Calculated properties

Formula & Space group & Case & Theory & Remark & Result & experimental value \\
\hline
KTaAs$_{2}$ & I$\bar{4}$2d, tetragonal & (001) plane strained biaxially by +1.6% & HSE06 & - & computed E$_{g}$ (direct) 1.117 eV; strain-induced change in total energy 1.732 meV/atom; mean biaxial stress (tension positive) 0.511 GPa & - \\
Li$_{2}$BaSiO$_{4}$ & I$\bar{4}$2m, tetragonal & - & SevenNet-l3i5 (machine-learned potential) & - & formation energy -2.60 eV atom⁻¹ & - \\
SrAuCuGe$_{2}$ & I$\bar{4}$m2, tetragonal & - & rMS-RPBEl & - & DOS near E$_{F}$ (about ±0.2 eV) 0.314 states/eV per atom & - \\
ordered Mg$_{0.2}$Cd$_{0.8}$Te & I$\bar{4}$m2, tetragonal & (001) plane strained biaxially by -2% & HSE06 & - & lowest q = 0 optical phonon frequency ν$_{opt}$ (minus sign if imaginary) 29.64 cm^-1 & - \\
CoCuW$_{2}$P$_{4}$ & P$\bar{3}$m1, trigonal & - & PBEsol & - & c$_{33}$ 323.7 GPa; c$_{44}$ 122.9 GPa; Hill-averaged Poisson ratio 0.284; speed of sound (longitudinal, polycrystalline) 5.974 km s⁻¹; S-wave velocity of the polycrystalline material 3.282 km s⁻¹; Debye temperature derived from elastic moduli 457.9 K & - \\
Hf$_{2}$ZrRh & P4/mmm, tetragonal & under uniaxial strain of +0.8% in the [110] direction & optB88-vdW & - & cell volume per atom 19.8 Å³ per atom & - \\
BaMgTiSe$_{4}$ & P4/nbm, tetragonal & - & r²SCAN & - & cell volume per atom 31.6 Å³ per atom & - \\
ScAgSSe & Cm, monoclinic & (010) plane strained biaxially by -1% & optPBE-vdW & - & strain-induced change in total energy 1.540 meV/atom; mean biaxial stress (tension positive) -1.087 GPa & - \\
Ca$_{3}$LaPd$_{2}$Zn$_{4}$ & C2, monoclinic & - & PET-OMAD-S (machine-learned potential) & - & cell volume per atom 21.5 Å³ per atom & - \\
BaSrBiSbO6 & Cm & - & r2SCAN+D3(BJ)-ATM & - & lowest q = 0 optical phonon frequency ν$_{opt}$ (minus sign if imaginary) 36.63 cm^-1; average electronic part of the relative permittivity 4.760; mean long-wavelength refractive index 2.182 & - \\
Cr3Si-type Nb$_{3}$Rh & - & under uniaxial strain of +1% in the [110] direction & PET-OMat-S (machine-learned potential) & without LO-TO splitting & top zone-centre optical mode 294 cm^-1 & - \\
rhombohedral F6NaRu & R-3 & - & MS1 & - & cell volume per atom 15.5 Å³ per atom & - \\
InAu$_{2}$AsSe$_{4}$ & P1, triclinic & - & PET-OMat-S+D3(BJ) (machine-learned potential) & - & B$_{0}$ 28 GPa & - \\
W$_{2}$IrPt & Pmmm, orthorhombic & - & WC & - & DOS near E$_{F}$ (about ±0.2 eV) 0.576 states/eV per atom; mean Fermi velocity ⟨v$_{F}$⟩ 4.715 10⁵ m/s & - \\
BaSrPt2As2 & P-3m1 & - & PBEsol & - & lowest q = 0 optical phonon frequency ν$_{opt}$ (minus sign if imaginary) 50.57 cm^-1; phonon-induced electrical resistivity parallel to the basal plane at 300 K 46.26 uOhm cm; c-axis electron-phonon resistivity at 300 K 533.2 uOhm cm; dimensionless electron–phonon coupling λ$_{el}$-ph 1.045; electron mean free path at 300 K 2.325 nm & - \\
NaLiBe$_{2}$P$_{2}$ & P$\bar{3}$m1, trigonal & - & PET-OMAD-S (machine-learned potential) & - & cell volume per atom 15.2 Å³ per atom & - \\
TiGe & Cmcm, orthorhombic & - & PET-OMAD-S (machine-learned potential) & - & cell volume per atom 17.4 Å³ per atom & - \\
Sc$_{4}$P$_{3}$Se & Pm$\bar{3}$m, cubic & - & TPSS & - & cell volume per atom 19.1 Å³ per atom & - \\
Pb$_{2}$Zn$_{2}$SSe$_{3}$ & Pm, monoclinic & - & PBEsol & - & lowest q = 0 optical phonon frequency ν$_{opt}$ (minus sign if imaginary) 38.70 cm^-1 & - \\
In$_{3}$PAs$_{2}$ & P3m1, trigonal & - & HSE06 & doubtful: it includes the strain energy of another functional's geometry & formation energy -0.35 eV atom⁻¹ & - \\
RbScO$_{2}$ & P4/nmm, tetragonal & - & PET-OMAD-S (machine-learned potential) & - & cell volume per atom 17.3 Å³ per atom & RbScO2 (P63/mmc): volume 14.63 Å³/atom (diffraction) \\
6H-SiC & - & at a pressure of 7.5 GPa & r²SCAN & - & a 3.046 Å; unit-cell edge length c 14.95 Å; density 3.326 g cm⁻³; average distance from each atom to its closest neighbor 1.865 Å; shortest Si–X distance (X in the first shell) 1.864 Å; d$_{max}$ from Si to its first coordination shell 1.873 Å & SiC (6H, P63mc) at ambient pressure: a = 3.081, c = 15.17 Å (300 K), density 3210 kg/m³, or 3.21 g/cm³ (300 K) \\
ordered AlAs$_{0.5}$Sb$_{0.5}$ & Pmm2, orthorhombic & - & LDA & - & cell volume per atom 25.2 Å³ per atom & - \\
MgY$_{2}$SiN$_{4}$ & I$\bar{4}$2m, tetragonal & - & r2SCAN+D3(BJ)-ATM & - & static ε$_{r}$ 12.1 & - \\
SrBaTi$_{2}$N$_{4}$ & P4mm, tetragonal & - & PET-OMat-S (machine-learned potential) & without LO-TO splitting & top zone-centre optical mode 784 cm^-1 & - \\
full-Heusler NbFe$_{2}$Al & - & - & HSE06 & - & a 5.846 Å; density 7.698 g cm⁻³; average distance from each atom to its closest neighbor 2.531 Å; shortest Nb–X distance (X in the first shell) 2.531 Å; d$_{max}$ from Nb to its first coordination shell 2.531 Å & - \\
LaAuSn & P6$_{3}$mc, hexagonal & (0001) plane strained biaxially by -1% & OFR2 & - & cell volume per atom 25.3 Å³ per atom & - \\
Cs2Rb2TeHI & Imm2 & - & rev-vdW-DF2 & - & S-wave velocity of the polycrystalline material 1.250 km s⁻¹; Debye temperature derived from elastic moduli 117.7 K & - \\
pyrochlore Lu2V2O7 & Fd-3m & +1.2% uniaxial strain along [110] & r2SCAN+D3(BJ) & - & DOS near E$_{F}$ (about ±0.4 eV) 0.217 states/eV per atom; spin polarization near E$_{F}$ 99.97 %; maximum site-projected spin moment 0.886 μ_B; strain-induced change in total energy 1.164 meV/atom; uniaxial normal stress (compression negative) 2.814 GPa & unstrained Lu2V2O7 (Fd-3m): ordered moment 0.97 μB (powder, for V, 5 K, SQUID saturation moment per V) \\
SrCaZn$_{2}$Cl$_{8}$ & I$\bar{4}$, tetragonal & - & optB86b-vdW & - & computed E$_{g}$ (direct) 4.381 eV & - \\
La$_{2}$Cr$_{4}$SiGe$_{3}$C$_{2}$ & I4mm, tetragonal & - & LDA+SOC & - & DOS near E$_{F}$ (about ±0.4 eV) 0.828 states/eV per atom; maximum site-projected spin moment 0.894 μ_B; maximum absolute local orbital moment 0.001 μ_B & - \\
BaPtTe & P$\bar{6}$m2, hexagonal & - & PET-OMat-S (machine-learned potential) & - & c$_{44}$ 21.75 GPa; Hill-averaged Poisson ratio 0.297; speed of sound (longitudinal, polycrystalline) 3.222 km s⁻¹; S-wave velocity of the polycrystalline material 1.731 km s⁻¹; Debye temperature derived from elastic moduli 185.3 K & - \\